DFT results

With DFT-PBEsol, we obtain for Ag2UBa2S5 in C2/m, no. 12 a K0 of 52 GPa.
Calculations on Cu7Pt2 in Immm, no. 71 with optPBE-vdW yield an average DOS within approximately ±0.2 eV of the Fermi level of 0.453 states/eV per atom.
Calculations on YCuO3 in R-3c (-0.8% biaxial strain in the (0001) plane) with DFT-HSE06 yield a V/N of 10.5 A^3/atom.
Calculations on strontium ferromolybdate in P4/mmm, no. 123 with DFT-HSE06 (remark: doubtful) yield a maximum local spin moment of 4.169 μ_B.
With AM05, we obtain for Y2SeO6 in I-42m, no. 121 ((110)-plane biaxial strain: -3%, cell clamped out of plane) a theoretical band gap of 3.87 eV.
Calculations on MnPt6Fe5 in Cmmm, no. 65 with PET-OMat-S (machine-learned potential) yield a ΔHf of -0.25 eV atom⁻¹.
Calculations on NiPtCo2 in P4/mmm, no. 123 ((001)-plane biaxial strain: -2.4%, cell clamped out of plane) with PBEsol+DMFT yield a maximum dynamically screened moment of a d shell in the paramagnetic state of 1.007 μ_B, an instantaneous d-shell moment (maximum over sites) of 1.678 μ_B and a quasiparticle mass enhancement 1/Z of 2.463.
With rVV10, we obtain for C24H15F6O8BiS8 in P-1, no. 2 a conduction-band effective mass of 2.50 mₑ.
Calculations on mercury indium sulfide in I-4, no. 82 with PBEsol+D3 yield a conduction-band effective mass of 0.14 mₑ.
Experimentally, CdO (Fm-3m) at ambient pressure has a volume of 12.95 Å³/atom (diffraction). With DFT-PBEsol, we obtain for cadmium oxide in P6_3mc, no. 186 (at 8 gigapascals) a V/N of 15.2 A^3/atom.
Calculations on an atomically thin sheet of silver(I) fluoride with DFT-HSE06 yield a theoretical band gap of 1.65 eV.
With DFT-r2SCAN, we obtain for Ir2Ta in Pnma a θD from elastic constants of 370.5 K.
With DFT-r2SCAN, we obtain for HgZn3Se3Te in P3m1 a theoretical band gap of 0.00 eV.
With HSE06+D3, we obtain for C4H4Cl2 in P-1 (at 1.5 GPa) a longest H bond length in the first coordination shell of 1.083 angstrom and a volumetric change of -12.34 %.
Calculations on KBrF2 in R-3m, no. 166 with vdW-DF-cx yield a V/N of 24.7 A^3/atom.
With PET-MAD-S 1.6 (machine-learned potential), we obtain for Zn2Ba2AsSbF2 in P4mm, no. 99 a Hill-averaged shear modulus GH of 26.60 GPa, an isotropic Young's modulus in the Voigt–Reuss–Hill (VRH) scheme of 67.37 GPa, a C11 of 100.1 GPa, a C12 of 17.62 GPa, a C13 of 35.84 GPa and a C33 of 59.42 GPa.
With DFT-r2SCAN, we obtain for CdMn3Se2Te2 in R3m (at 2 GPa) (remark: not the ground state) a V/N of 28.6 A^3/atom.
Calculations on CuNiCo2 in P2_1/m, no. 11 (ε_[100] = +1.5%, uniaxial) with PET-OMat-S (machine-learned potential) yield an E_strain of 1.613 meV/atom and a uniaxial normal stress (compression negative) of 3.109 GPa.
With DFT-r2SCAN, we obtain for IrRuO4 in Cmmm, no. 65 (+3% strain along [010], no Poisson relaxation) an average DOS within approximately ±0.2 eV of the Fermi level of 0.462 states/eV per atom and a uniaxial normal stress (compression negative) of 13.83 GPa.
Calculations on Hf6NO in R-3 (at 3 GPa) with optB88-vdW yield an average DOS within approximately ±0.2 eV of the Fermi level of 0.519 states/eV per atom.
With DFT-PBEsol, we obtain for ordered Mg0.5Cd0.25Zn0.25O in Pm, no. 6 (ε_[100] = +0.8%, uniaxial) an E_strain of 0.226 meV/atom and a uniaxial normal stress (compression negative) of 0.812 GPa.
With v2-sregTM, we obtain for FeRhPd2 in P4/mmm (on the lattice of FeRhNi2) an average DOS within approximately ±0.2 eV of the Fermi level of 0.789 states/eV per atom, an average electron speed at the Fermi level of 3.860 10⁵ m/s, a spin polarisation of the electronic states near the Fermi level of -4.75 % and a maximum local spin moment of 3.042 μ_B.
With WC, we obtain for tungsten diarsenide in Pa-3, no. 205 an average DOS within approximately ±0.4 eV of the Fermi level of 1.318 states/eV per atom.
With PET-OMat-S (machine-learned potential), we obtain for an atomically thin sheet of ordered W0.5Mo0.5S1.5Se0.5 a lowest zone-center optical phonon frequency (negative if imaginary) of 122.7 cm⁻¹.